β-cristobalite-type germanium dioxide in No. 122 / HSE06 / calculated energy band gap: 5.86 eV; vs experiment: GeO2 (rutile, P42/mnm): band gap = 4.68 eV (10 K, optical absorption)
Mg$_{4}$MnPd$_{5}$ (110) in No. 123, 6.4 Å film / PBEsol (remark: not the ground state) / spin polarization near E$_{F}$: -8.27 % / highest spin magnetic moment among all atomic sites: 4.090 μ_B
ZrCo$_{2}$Al in No. 221 / PBEsol / incompressibility: 157 GPa
ScSeS (110) in No. 12, 14.5 Å film / HSEsol / calculated energy band gap: 1.40 eV
Rh$_{5}$NiIn$_{6}$ (001) in No. 10, 13.7 Å film / vdW-DF3-opt1 / near-Fermi-level density of states (DOS, window half-width ≈ 0.2 eV): 0.439 states/eV per atom
CoPt2Ni in Pmm2 / r2SCAN+rVV10 (remark: doubtful: it includes the strain energy of another functional's geometry) / enthalpy of formation: -0.08 eV atom⁻¹
ZnInGeAs$_{3}$ in No. 8, substitutional Bi on the Zn site ($\mathrm{Bi_{Zn}}$), 1 in 6 / HSE06 (remark: doubtful: it includes the strain energy of another functional's geometry) / substitution energy: 2.43 eV
Y2CoNi3Ga4 in P-4m2, neutral Ni vacancy (4-fold site), 30-atom cell / PBEsol / near-Fermi-level density of states (DOS, window half-width ≈ 0.4 eV): 0.700 states/eV per atom